Crystal	Symmetry	Case	Theory	Volume per atom [Å³/atom]	experiment
PtNb2Se6	C2/m, No. 12	-	rev-vdW-DF2	22.0	-
CsLaCdTe3	Cmcm	+1.5% uniaxial strain along [100]	GGA-PBEsol	38.9	unstrained CsLaCdTe3 (Cmcm): volume 39.28 Å³/atom (293 K, diffraction)
UCo3	R-3m, No. 166	(0001) in-plane biaxial strain of +4.5%	CHGNet 0.3.0 (machine-learned potential)	13.9	-
Sr5Cu	P4/mmm, No. 123	-	DFT-LDA	37.7	-